Cs2TiCl4F2 [C2/m]
functional: r2SCAN+rVV10
density: 3.32 g/cc
decomposition energy (negative if stable): 22 meV/atom
cohesive energy per atom: 4.17 eV atom⁻¹

orthorhombic Fe2 O4 V1 [Imma]
functional: r2SCAN+U
magnetic moment per atom: 0.14 μ_B/atom
experimental value: Fe2 O4 V1 (cubic inverse spinel, Fd-3m): saturation moment per atom 0.1043 μB (powder, 77 K, magnetometry)

CaMgBiI [P-3m1]
functional: r2SCAN+rVV10
atomic volume: 34.1 Å^3/atom

cubic In1 Nb1 Rh2 [Fm-3m]
functional: r2SCAN meta-GGA
atomic volume: 16.3 Å^3/atom

NaMgCd3P3 [P21/m]
functional: DFT (PBEsol)
magnetic moment per atom: 0.00 μ_B/atom

cubic Re1 Ta1 [Pm-3m]
functional: r2SCAN meta-GGA
density: 18.84 g/cc
cohesive energy per atom: 8.26 eV atom⁻¹
DOS at the Fermi level: 0.20 per eV per atom

tetragonal I1 O4 Rb1 [I4_1/a]
functional: rev-vdW-DF2
density: 4.02 g/cc
experimental value: density 3.92 g/cm³

Ag2CO3 [C2/c]
functional: optB86b-vdW
ΔH_f: -0.79 eV atom⁻¹
experimental value: Ag2CO3 (P21/m): formation enthalpy -120.9 kcal/mol (298 K)

tetragonal Co1 Pd2 Ti1 [P4/mmm], without spin polarization
functional: r2SCAN meta-GGA
calculated band-gap energy: 0.00 eV

Li4ZnN2 [R-3m]
functional: HSE06 hybrid DFT
calculated band-gap energy: 2.12 eV

orthorhombic B4 Rh3 Ru1 [Pmm2]
functional: r2SCAN meta-GGA
magnetic moment per atom: 0.00 μ_B/atom

Li2BeH4 [F-43m]
functional: r2SCAN meta-GGA
calculated E_g (direct): 4.01 eV

triclinic Cr3 O10 V3 [P-1]
functional: r2SCAN+U
atomic volume: 10.1 Å^3/atom

monoclinic Au1 Ni1 Te4 [P2/m]
functional: r2SCAN meta-GGA
calculated band-gap energy: 0.00 eV

BaMgSnS4 [I-4]
functional: r2SCAN+rVV10
atomic volume: 27.6 Å^3/atom

tetragonal Li1 O6 Ru1 W1 [P-42_1m]
functional: r2SCAN+U
density: 6.62 g/cc